When Zr₂HfTaC₂N₂ (space group C2/m, no. 12) is calculated with r2SCAN+rVV10 (remark: doubtful: it includes the strain energy of another functional's geometry), the energy of formation is -1.46 eV per atom. We ran PET-OMat-S (machine-learned potential) on the point defect S_Sb in SbAsTe₃ (space group C2/m, no. 12) (1 in 6) (remark: doubtful: it includes the strain energy of another functional's geometry) and found that its substitution energy is 1.50 eV. When In substituting for Sn (4-fold site) in LaAg2Sn2 (space group P4/nmm) (25% In) is calculated with DFT-PBEsol, the density of states within about 0.4 eV of the Fermi level is 0.393 states/eV per atom. When the point defect Br_Cl in Ba₃Tb₂O₅Cl₂ (space group I4/mmm, no. 139) (1 in 4) is calculated with DFT-PBEsol, the net spin moment of the cell is 24 μB and the largest spin moment on one atom is 5.770 μB. When a W₂Al₅(100) slab (space group P4/mbm, no. 127) (13.7 Å film) is calculated with MS0, the work function is 4.52 eV. We ran DFT (LDA) on Ta substituting for Sc (13-fold site) in Sc5P4O (space group I4) (5% Ta) and found that its density of states within about 0.4 eV of the Fermi level is 0.288 states/eV per atom. When the neutral point defect V_O (1-fold site) in RuCu₂O₅ (space group C2/m, no. 12) (32-atom cell) is calculated with DFT-PBEsol, the density of states within about 0.4 eV of the Fermi level is 0.576 states/eV per atom. We ran HSE03 on a Mg₅Bi(10-10) slab (space group R32, no. 155) (9.6 Å film) and found that its work function is 3.50 eV. We ran WC on a neutral F vacancy (4-fold site) in Rb2NaNbOF5 (space group I4mm) (30-atom cell) (remark: doubtful: the average over energy may be far from the value at the Fermi level itself, and can even change the other way) and found that its density of states within about 0.4 eV of the Fermi level is 0.366 states/eV per atom. When Pb₇Se₄Te₃ (space group Immm, no. 71) is calculated with DFT-HSE06, the computed widest gap near the Fermi level is 0.869 eV and the computed gap between filled and empty levels is 0.869 eV. We ran DFT-r2SCAN on Cs₆BiSbTe₆ (space group R3m, no. 160) and found that its energy of formation is -0.96 eV per atom. We ran DFT-PBEsol on CsF₂ (space group I4/mmm, no. 139) and found that its volume is 20.5 Å³ per atom. When the neutral point defect Nᵢ in YTi₂Al₄ (space group I4/mmm, no. 139) (28-atom cell) is calculated with DFT-HSE06, the density of states within about 0.4 eV of the Fermi level is 0.553 states/eV per atom. When Ag2CdSiS2Se2 (space group P1) is calculated with DFT-HSE06, the volume is 24.1 Å³ per atom. We ran SevenNet-0 (machine-learned potential) on Fe₃Co₄Pd₃ (space group P3m1, no. 156) and found that its energy of formation is 0.09 eV per atom. When Ta3FeIr4 (space group Cmmm) is calculated with DFT-r2SCAN, the net moment is 0.26 μB per atom. We ran PET-MAD-S 1.6 (machine-learned potential) on a TaRh₃(0001) slab (space group P6₃/mmc, no. 194) (8.8 Å film) and found that its surface energy is 2.62 J/m². We ran DFT-HSE06 on a neutral La vacancy (10-fold site) in La2Sn5 (space group P2/m) (28-atom cell) and found that its density of states within about 0.4 eV of the Fermi level is 0.453 states/eV per atom. When the point defect Ni_Zn (6-fold site) in Au₆Zn₈Sn (space group R-3, no. 148) (1 in 16) is calculated with DFT-PBEsol, the lattice constant a is 7.524 Å, the lattice constant c is 15.97 Å, the mean distance from the doped site to its 6 nearest neighbours is 2.645 Å and the change in volume per atom is -1.047 %. In experiments on Cs2SnBr4I2 (alloy, Fm-3m), the band gap is 1.63 eV (film, from diffuse reflectance spectra). We ran DFT-PBEsol on a neutral Br vacancy in Cs2SnBr4I2 (space group I4/mmm) (36-atom cell) and found that its computed widest gap near the Fermi level is 1.570 eV and its computed gap between filled and empty levels is 0.000 eV. We ran DFT-r2SCAN on the neutral point defect V_Ba in Ba₄Pd₃ (space group I-43d, no. 220) (28-atom cell) and found that its mean outward shift of the defect site's first shell of neighbours is 0.373 Å and its largest shift of a host atom is 0.601 Å. When Pt3Ag (Pm-3m) is measured, a = 3.9 Å (AuCu3 I type (L1_2)). When L1₂-ordered Pt₃Ag is calculated with DFT-r2SCAN, the lattice constant a is 3.969 Å. We ran MS0 on a neutral H vacancy in Fr2PdH6 (space group Fm-3m) (36-atom cell) (remark: doubtful: differences from other cells or methods may come from unequal k-meshes, smearings or other settings) and found that its largest spin moment on one atom is 0.346 μB. When a SrCaZn₂Si₂(11-20) slab (space group P-3m1, no. 164) (8.4 Å film) is calculated with BEEF-vdW, the computed band gap is 0.50 eV.